compound  space group  case  functional  result  experiment
tetragonal CaHfO$_{2}$S  P4/mmm  -  PBE0  computed smallest direct gap 4.726 eV  -
monoclinic CoIr$_{2}$NiSi$_{4}$  Pm  (001) plane strained biaxially by -1.5%  SevenNet-0 (machine-learned potential)  energy relative to the unstrained cell 4.268 meV/atom; mean in-plane stress, positive in tension -3.501 GPa  -
WTi2ReS8  P3m1  -  PBE+D3(BJ)  formation energy -0.98 eV per atom  -
MnNi3Al2  I4/mmm  I4/mmm order with 56% unlike pairs  MACE-MPA-0 (machine-learned potential)  energy relative to the P4/mmm order -24.61 meV/atom  -
monoclinic ordered Si$_{0.25}$Ge$_{0.75}$O$_{2}$  C2  -  optB88-vdW  electron effective mass 0.50 electron masses  -
NbWS3Se  P3m1  +2% biaxial strain in the (0001) plane, other dimensions held  PBE+D3(BJ)  density of states within about 0.2 eV of the Fermi level 0.463 states/eV per atom; energy relative to the unstrained cell 10.77 meV/atom; mean in-plane stress, positive in tension 4.769 GPa  -
InN  -  (0001) plane strained biaxially by +2%  DFT (PBEsol)  energy relative to the unstrained cell 8.807 meV/atom; mean in-plane stress, positive in tension 4.750 GPa  -
orthorhombic TiO$_{2}$  Pnma  (010) plane strained biaxially by +4.5%  DFT (PBEsol)  volume 17.4 Å³ per atom  unstrained TiO2 (P42/mnm): volume 10.40 Å³/atom (diffraction)
InBr3  -  sheet  BLYP  computed smallest direct gap 2.426 eV  -
hexagonal ordered WS$_{1.5}$Se$_{0.5}$  P$\bar{6}$m2  P$\bar{6}$m2 configuration, 20% heteroatomic pairs  HSE06@PBE  computed band gap 0.99 eV  -
TiVO3  R3c, rhombohedral  on the lattice of TiAlO3  DFT-LDA  magnetic moment 0.22 μB per atom  -
cubic RuTe$_{2}$  -  -  revPBE  volume 23.0 Å³ per atom  volume 21.75 Å³/atom (diffraction)